Calculated properties

* ε-Fe2O3: r²SCAN+U net magnetization 0.0 μ_B/atom; vs expt.: Fe2O3 (Pna21): saturation moment per atom 0.09378 μB (nanostructure, 5 K, SQUID magnetometry)
* InZr3N5 (Cmcm, no. 63), neutral nitrogen monovacancy, N-rich limit: r2SCAN energy of formation 1.6 eV
* Mg15BeSi16As24P8 (P1): r²SCANh mean atomic volume 22 Å3/atom
* FeBi2 (I4/mcm, no. 140): r2SCAN theoretical E_gap 0.0 eV
* Ni7CoOSe15 (P1, no. 1): r2SCAN mean atomic volume 18 Å3/atom
* ZnBe3O4 (I-42m, no. 121): r2SCAN formation enthalpy -2.6 eV/atom
* Pb13Bi10Te15 (R3m, no. 160): r²SCAN+rVV10 net magnetization 0.0 μ_B/atom
* Sn6Ge16IrSbO48 (P1): r²SCANh mean atomic volume 13 Å3/atom